[GFN1-xTB (tight binding)] SiC [P-6m2, no. 187]: shear modulus (Hill average) = 121.5 GPa, Young's modulus (Hill average) = 302.5 GPa, elastic constant C11 = 375.6 GPa, elastic constant C12 = 113.6 GPa, elastic constant C13 = 88.93 GPa, elastic constant C33 = 447.4 GPa; vs experiment: SiC (4H, P63mc): Young's modulus = 480 GPa (single crystal, 298 K, p-type layer, doubly-clamped beams, resonant beam frequency); SiC (alpha, P63mc): shear modulus = 186 GPa (293 K)
[PET-MAD-S 1.6 (machine-learned potential)] cubic WO3: shear modulus (Hill average) = 117.5 GPa, Young's modulus (Hill average) = 299.2 GPa, elastic constant C11 = 572.3 GPa, elastic constant C12 = 43.14 GPa, elastic constant C44 = 63.45 GPa
[SevenNet-0 (machine-learned potential)] MgBa2S3 [P-6, no. 174]: shear modulus (Hill average) = 14.04 GPa, Young's modulus (Hill average) = 36.59 GPa, elastic constant C11 = 69.75 GPa, elastic constant C12 = 40.80 GPa, elastic constant C13 = 10.26 GPa, elastic constant C33 = 40.31 GPa
[GGA-PBEsol] tetragonal PtS: shear modulus (Hill average) = 33.74 GPa, Young's modulus (Hill average) = 94.12 GPa, elastic constant C11 = 211.1 GPa, elastic constant C12 = 66.08 GPa, elastic constant C13 = 139.6 GPa
[GFN1-xTB (tight binding)] wurtzite GaP [P63mc], on the lattice of AlP: shear modulus (Hill average) = 40.46 GPa, Young's modulus (Hill average) = 104.6 GPa, elastic constant C11 = 145.0 GPa, elastic constant C12 = 61.30 GPa, elastic constant C13 = 43.96 GPa, elastic constant C33 = 167.3 GPa; vs experiment: unstrained GaP (F-43m): shear modulus = 56 GPa (polycrystal, 298 K), Young's modulus = 142 GPa
[GGA-PBEsol] Sc3C2Br [P-3m1, no. 164]: shear modulus (Hill average) = 71.41 GPa, Young's modulus (Hill average) = 175.2 GPa, elastic constant C11 = 243.6 GPa, elastic constant C12 = 66.47 GPa, elastic constant C13 = 43.29 GPa
[r2SCAN+D3(BJ)-ATM] ZrTiS4 [P-3m1]: shear modulus (Hill average) = 26.81 GPa, Young's modulus (Hill average) = 65.15 GPa, elastic constant C11 = 145.9 GPa, elastic constant C12 = 29.44 GPa, elastic constant C13 = 8.16 GPa
[PET-OMat-S (machine-learned potential)] GaIn2Sb3 [Imm2, no. 44]: shear modulus (Hill average) = 19.27 GPa, Young's modulus (Hill average) = 49.36 GPa, Poisson's ratio (Hill average) = 0.281, Vickers hardness (empirical estimate) = 2.909 GPa, longitudinal speed of sound in a polycrystal = 3.432 km/s, transverse speed of sound in a polycrystal = 1.895 km/s
[PBE+D3(BJ)] HgCdSe2 [P-4m2, no. 115]: shear modulus (Hill average) = 12.85 GPa, Young's modulus (Hill average) = 35.47 GPa, elastic constant C11 = 71.22 GPa, elastic constant C12 = 32.44 GPa, elastic constant C13 = 44.61 GPa, elastic constant C33 = 57.86 GPa
[MACE-MPA-0 (machine-learned potential)] NbZrPb2O6 [P4mm, no. 99]: shear modulus (Hill average) = 22.68 GPa, Young's modulus (Hill average) = 63.54 GPa, elastic constant C11 = 172.2 GPa, elastic constant C12 = 93.00 GPa, elastic constant C13 = 78.58 GPa, elastic constant C33 = 131.7 GPa
[GFN1-xTB (tight binding)] zinc blende SnGe: shear modulus (Hill average) = 22.66 GPa, Young's modulus (Hill average) = 60.90 GPa, elastic constant C11 = 86.38 GPa, elastic constant C12 = 54.30 GPa, elastic constant C44 = 28.57 GPa
[PET-MAD-S 1.6 (machine-learned potential)] In2BSb2As [Imm2]: shear modulus (Hill average) = 26.34 GPa, Young's modulus (Hill average) = 68.35 GPa
[SevenNet-l3i5 (machine-learned potential)] Al3TaTi2 [P4/mmm, no. 123]: shear modulus (Hill average) = 30.75 GPa, Young's modulus (Hill average) = 85.27 GPa, elastic constant C11 = 176.0 GPa, elastic constant C12 = 105.3 GPa, elastic constant C13 = 103.0 GPa, elastic constant C33 = 154.9 GPa
[MACE-MPA-0 (machine-learned potential)] sphalerite ZnSe: shear modulus (Hill average) = 26.41 GPa, Young's modulus (Hill average) = 68.74 GPa, elastic constant C11 = 78.51 GPa, elastic constant C12 = 47.25 GPa, elastic constant C44 = 37.53 GPa, Poisson's ratio (Hill average) = 0.301; vs experiment: shear modulus = 29.1 GPa, Young's modulus = 67 GPa (zincblende), C11 = 87.2 GPa (zinc blende), C12 = 50.6 GPa (zinc blende), C44 = 44 GPa (cubic, 293 K), Poisson's ratio = 0.28 (zinc blende)
[GFN1-xTB (tight binding)] In3PAs2 [C222, no. 21]: shear modulus (Hill average) = 16.71 GPa, Young's modulus (Hill average) = 45.72 GPa, highest zone-centre vibration of the computed cell = 331.3 cm⁻¹, energy relative to the C2221 order = 0.188 meV/atom, Poisson's ratio (Hill average) = 0.368, Vickers hardness (empirical estimate) = 2.524 GPa
[r²SCAN] GaIn5As5Sb [P3m1, no. 156]: shear modulus (Hill average) = 27.21 GPa, Young's modulus (Hill average) = 70.11 GPa, elastic constant C11 = 92.46 GPa, elastic constant C12 = 40.56 GPa, elastic constant C13 = 28.89 GPa, elastic constant C33 = 116.1 GPa
[MACE-MPA-0+D3(BJ) (machine-learned potential)] TiAl2BaO6 [P4/mmm, no. 123]: shear modulus (Hill average) = 92.79 GPa, Young's modulus (Hill average) = 238.1 GPa, elastic constant C11 = 304.5 GPa, elastic constant C12 = 156.5 GPa, elastic constant C13 = 100.6 GPa, elastic constant C33 = 324.2 GPa
[MACE-MPA-0 (machine-learned potential)] Nb4TaN5 [I4/mmm]: shear modulus (Hill average) = 79.27 GPa, Young's modulus (Hill average) = 219.0 GPa, elastic constant C11 = 421.2 GPa, elastic constant C12 = 338.0 GPa, elastic constant C13 = 200.0 GPa, elastic constant C33 = 461.7 GPa
[r²SCAN] Hg2SSe [P3m1, no. 156]: shear modulus (Hill average) = 13.81 GPa, Young's modulus (Hill average) = 38.14 GPa, elastic constant C11 = 72.56 GPa, elastic constant C12 = 46.69 GPa, elastic constant C13 = 38.91 GPa, elastic constant C33 = 85.71 GPa
[PET-OMat-S (machine-learned potential)] YScInN3 [P3m1]: shear modulus (Hill average) = 91.58 GPa, Young's modulus (Hill average) = 231.2 GPa, elastic constant C11 = 315.9 GPa, elastic constant C12 = 99.39 GPa, elastic constant C13 = 81.18 GPa, elastic constant C33 = 305.6 GPa
[PET-OMat-S (machine-learned potential)] BiGaCu6 [Pmm2, no. 25]: shear modulus (Hill average) = 20.82 GPa, Young's modulus (Hill average) = 58.23 GPa, Poisson's ratio (Hill average) = 0.398, longitudinal speed of sound in a polycrystal = 3.607 km/s, transverse speed of sound in a polycrystal = 1.485 km/s, elastic Debye temperature = 205.1 K
[PET-OMat-S (machine-learned potential)] Ni2TiSrP2 [R3m, no. 160]: shear modulus (Hill average) = 42.70 GPa, Young's modulus (Hill average) = 111.3 GPa, elastic constant C11 = 174.3 GPa, elastic constant C12 = 54.87 GPa, elastic constant C13 = 66.29 GPa, elastic constant C33 = 130.6 GPa
[PET-OMat-S (machine-learned potential)] MoNbN2 [Pmm2, no. 25]: shear modulus (Hill average) = 182.1 GPa, Young's modulus (Hill average) = 463.8 GPa
[SevenNet-0 (machine-learned potential)] W3TaC2 [P63/mmc, no. 194]: shear modulus (Hill average) = 25.39 GPa, Young's modulus (Hill average) = 72.77 GPa, elastic constant C11 = 237.8 GPa, elastic constant C12 = 204.2 GPa, elastic constant C13 = 151.3 GPa, elastic constant C33 = 187.6 GPa
[PET-OMat-S+D3(BJ) (machine-learned potential)] Al2SeS [Cm]: shear modulus (Hill average) = 18.09 GPa, Young's modulus (Hill average) = 45.39 GPa, Poisson's ratio (Hill average) = 0.255
[PET-MAD-S 1.6 (machine-learned potential)] Ti4AlC2Bi [P-6m2, no. 187]: shear modulus (Hill average) = 76.52 GPa, Young's modulus (Hill average) = 190.8 GPa, elastic constant C11 = 265.1 GPa, elastic constant C12 = 85.90 GPa, elastic constant C13 = 52.75 GPa, elastic constant C33 = 226.0 GPa
[PET-OMat-S (machine-learned potential)] MoNi6Si6 [P6/mmm, no. 191]: shear modulus (Hill average) = 103.0 GPa, Young's modulus (Hill average) = 262.5 GPa, elastic constant C11 = 296.1 GPa, elastic constant C12 = 131.1 GPa, elastic constant C13 = 115.2 GPa, elastic constant C33 = 450.7 GPa
[PET-OMat-S (machine-learned potential)] BiSn6As3 [R-3m, no. 166]: shear modulus (Hill average) = 4.27 GPa, Young's modulus (Hill average) = 12.29 GPa, elastic constant C11 = 46.71 GPa, elastic constant C12 = 37.47 GPa, elastic constant C13 = 28.33 GPa, elastic constant C33 = 34.32 GPa
[DFT-LDA] Ca3Ag3PBi2 [P-6, no. 174] (remark: doubtful): shear modulus (Hill average) = 32.76 GPa, Young's modulus (Hill average) = 84.54 GPa, elastic constant C11 = 103.0 GPa, elastic constant C12 = 42.96 GPa, elastic constant C13 = 50.51 GPa, elastic constant C33 = 112.3 GPa
[optB88-vdW] wurtzite SiGe [P63mc, no. 186]: shear modulus (Hill average) = 55.83 GPa, Young's modulus (Hill average) = 133.7 GPa, elastic constant C11 = 157.6 GPa, elastic constant C12 = 39.12 GPa, elastic constant C13 = 22.03 GPa
[SevenNet-0 (machine-learned potential)] Ni2PtCoSi4 [Pm, no. 6]: shear modulus (Hill average) = 46.96 GPa, Young's modulus (Hill average) = 128.8 GPa
[SevenNet-0 (machine-learned potential)] Ga4P3As [Cm, no. 8]: shear modulus (Hill average) = 29.68 GPa, Young's modulus (Hill average) = 78.20 GPa